First-principles data

We ran r2SCAN+rVV10 on orthorhombic ScB3N4 (Imm2) (under an applied pressure of 3 GPa) and found that its atomic volume is 9.8 Å3/atom. When monoclinic HfTi3O8 (C2/m) (+1.2% [001]/[010] shear strain) is calculated with r2SCAN, the computed lowest direct band-gap energy E_dir is 2.338 eV. When a sheet of Cd2BiI is calculated with PBE (remark: doubtful), the workfunction is 3.88 eV. When trigonal Ga2AlN3 (P3m1) is calculated with PET-OMAD-S+D3(BJ) (machine-learned potential), the bulk modulus is 193 GPa. We ran PBE on rhombohedral ScIn3O6 (R32) (R32 configuration, 50% heteroatomic pairs) and found that its electron effective mass m* is 0.24 m₀. When HfPtSi (F-43m) is calculated with PBEsol, the computed lowest direct band-gap energy E_dir is 2.104 eV. When trigonal Hg4S2SeTe (P3m1) (cell parameters taken from Cd4S2SeTe) is calculated with PBE, the mean nearest-neighbour distance is 2.634 Å and the ⟨dNN⟩ (Hg site, 4-fold coordination) is 2.678 Å. When monoclinic Pd8GeSi7 (Pm) (cell parameters taken from Ni8GeSi7) is calculated with PBE, the N(E) within ~0.4 eV of EF is 0.207 states/eV per atom. We ran PBE on MoO3 (Pm-3m) and found that its atomic volume is 13.9 Å3/atom. In the lab, MoO3 (Pnma) shows a volume of 12.69 Å³/atom (diffraction). We ran PET-OMat-S (machine-learned potential) on hexagonal GeZrN2 (P-6m2) and found that its atomic volume is 12.9 Å3/atom. We ran r2SCAN on alpha-LiAlO2 (R-3m) (-1% uniaxial strain along [0001]) and found that its lowest zone-centre optic mode frequency (negative when imaginary) is 270.0 1/cm and its orientationally averaged electronic relative permittivity εr,∞ is 2.914. When tetragonal HfZrSe4 (I-4m2) (uniaxial [001] strain of +1.5%) is calculated with PBE, the atomic volume is 27.4 Å3/atom. When orthorhombic InSb (indium antimonide) (Pmmn) ((100) plane strained biaxially by +1%) is calculated with revPBE+D3(BJ), the atomic volume is 27.5 Å3/atom. In the lab, unstrained InSb (F-43m) shows a volume of 34.12 Å³/atom (diffraction). When TlO4Cl (F-43m) (+3% biaxial strain in the (001) plane) is calculated with GLLB-SC, the electron effective mass m* is 0.92 m₀. When trigonal ScCu2GaO4 (P-3m1) (under an applied pressure of 12 GPa) is calculated with PBE, the computed Eg is 1.15 eV. We ran PBEsol on cubic sodium selenoantimonate ((001) plane strained biaxially by -1.2%) and found that its energy relative to the unstrained structure is 0.877 meV per atom and its half-trace of the in-plane stress tensor (compression negative) is -0.448 GPa. We ran PBE+D3 on trigonal Ca2NH (calcium nitride hydride) (P-3m1) and found that its atomic volume is 16.2 Å3/atom. Experiment gives Ca2NH (Fd-3m) a volume of 16.28 Å³/atom (293 K, diffraction). When Ge3Si5 (Cm) (-1.5% uniaxial strain along [100]) is calculated with GFN1-xTB (tight binding), the computed lowest direct band-gap energy E_dir is 0.433 eV. We ran revPBE on cubic Ru2FeV (Fm-3m) (cell parameters taken from Ru2FeSn) and found that its magnetic moment is 1.12 μB per atom. When GdPtHgZn (F-43m) is calculated with PET-OMat-S (machine-learned potential) (remark: without LO-TO splitting), the highest Γ-point phonon frequency is 123 1/cm. When orthorhombic Cs2Nb2I3Br3 (Amm2) ((001) plane strained biaxially by +0.5%) is calculated with SevenNet-l3i5 (machine-learned potential), the atomic volume is 40.8 Å3/atom. We ran PET-OMat-S (machine-learned potential) on rhombohedral V2Te3 (R-3) ((0001) plane strained biaxially by +1%) and found that its energy relative to the unstrained structure is 1.131 meV per atom and its half-trace of the in-plane stress tensor (compression negative) is 0.725 GPa. We ran PBEsol on tetragonal Sc3In2N5 (I4/mmm) ((001) plane strained biaxially by -3%) and found that its strain perpendicular to the (001) plane is 2.426 %. When Si2CO6 (C2) (at 5 GPa) is calculated with LDA, the computed Eg is 6.44 eV.